GaCuSeTe (#24)
functional: PBEsol
volume per atom: 24.1 Å3/atom

HgAg2SiO4 (#31)
functional: r²SCAN+D3(BJ)
remark: doubtful: it includes the strain energy of another functional's geometry
formation energy: -1.25 eV atom⁻¹

Tl4SSe (#12)
functional: rVV10
formation energy: -0.37 eV atom⁻¹

YCo2SiAs (Fmm2)
functional: WC
density of electronic states g(E) within roughly 0.4 eV on either side of the Fermi level: 0.632 states/eV per atom
degree of spin polarisation around E_F: 13.14 %
maximum site-projected spin moment: 0.564 Bohr magnetons

HfNbP (P-62m)
functional: revTPSS
formation energy: -1.00 eV atom⁻¹

WGaBiO6 (#149)
functional: PET-OMat-S (machine-learned potential)
volume per atom: 13.3 Å3/atom

LaSi2 (#191)
functional: HSE06
theoretical energy band gap: 0.00 eV
expt.: LaSi2 (tetragonal, I41/amd): band gap 0 eV (a metal, no gap)

SnAgLu2 (#225)
functional: rev-vdW-DF2
density of electronic states g(E) within roughly 0.2 eV on either side of the Fermi level: 0.963 states/eV per atom
avg. Fermi velocity v_F: 3.169 10⁵ m/s

Pt4FeMnTi2 (#65)
functional: LDA
density of electronic states g(E) within roughly 0.4 eV on either side of the Fermi level: 0.818 states/eV per atom
degree of spin polarisation around E_F: -37.14 %
maximum site-projected spin moment: 3.056 Bohr magnetons

B2NP (#31), +3.6% shear strain between [100] and [010]
functional: PBEsol on HSE06 bands with spin–orbit coupling
isotropically averaged electron mobility μ_e at 300 K: 140.1 cm²/Vs
Tr(μ_h)/3 at T = 300 K: 617.2 cm²/Vs

Ni5Sc (#216)
functional: r²SCAN
volume per atom: 12.0 Å3/atom
expt.: Ni5Sc (P6/mmm): volume 12.34 Å³/atom (diffraction)

AuNi2MnN (#123)
functional: HSE06
total magnetic moment per atom: 1.03 Bohr magnetons per atom

Ga3In3Lu2N8 (#156)
functional: Hartree-Fock
volume per atom: 14.5 Å3/atom

Ti5MoC4Si2 (#156)
functional: HSE06
remark: doubtful: it includes the strain energy of another functional's geometry
formation energy: -0.87 eV atom⁻¹

ScSb3Se3Te3 (#6)
functional: rVV10
lowest zone-center optical phonon frequency (negative if imaginary): 42.89 cm-1

BCl3 (#176), at 1 GPa
functional: rVV10
volume per atom: 22.7 Å3/atom
expt.: BCl3 (P63/m) at ambient pressure: volume 26.21 Å³/atom (diffraction)

Mg2SrP2O8 (#147)
functional: r²SCAN
remark: without LO-TO splitting
maximum zone-center phonon frequency (no LO-TO splitting): 1185 cm-1

Y2NO (#166), on the lattice of Sc2NO
functional: PBEsol
bulk resistivity at room temperature: 6.1 μΩ cm

VMoSe4 (#187), on the lattice of MoVS4
functional: r²SCAN+rVV10
total magnetic moment per atom: 0.16 Bohr magnetons per atom

SnGeSiO6 (#149)
functional: HSE06
remark: without LO-TO splitting
maximum zone-center phonon frequency (no LO-TO splitting): 798 cm-1

Ga2CuIr2VTi2 (#115)
functional: r²SCAN
volume per atom: 14.1 Å3/atom

SnInF5 (#71)
functional: r²SCAN
volume per atom: 20.5 Å3/atom

AuY2LiO2Te2 (#115)
functional: r²SCAN
CBM effective mass: 0.77 m₀

Al3GaP3As (#156)
functional: r²SCAN
lattice parameter along the a axis: 3.895 Å
length of lattice vector c: 12.82 Å
crystal density: 3.140 g/cm³
mean nearest-neighbour distance: 2.383 Å

CdPbSSe (P3m1)
functional: r²SCAN
remark: without LO-TO splitting
maximum zone-center phonon frequency (no LO-TO splitting): 279 cm-1

AgInC4N4 (P-43m), at 6 GPa
functional: HSE06
theoretical smallest direct gap: 5.603 eV

CdPb3Se2Te2 (#160)
functional: r²SCAN+SOC
volume per atom: 39.3 Å3/atom

Al4N3P (Pm)
functional: r²SCAN0
theoretical smallest direct gap: 2.455 eV

CoCu2Ba2O2Se2 (#139)
functional: r²SCAN
remark: doubtful: the run may have ended in a false, metastable or unconverged electronic or spin state
density of electronic states g(E) within roughly 0.2 eV on either side of the Fermi level: 0.254 states/eV per atom
degree of spin polarisation around E_F: -69.79 %
maximum site-projected spin moment: 2.405 Bohr magnetons

Bi3S3O2 (#139), +3% uniaxial strain along [100], other dimensions held
functional: rVV10
remark: without LO-TO splitting
maximum zone-center phonon frequency (no LO-TO splitting): 479 cm-1

Ga2SSe2 (I41md)
functional: r²SCAN+D4
hole effective mass (harmonic mean over directions): 0.450 m₀

Ru4V3Sc (#123)
functional: PBEsol
formation energy: -0.32 eV atom⁻¹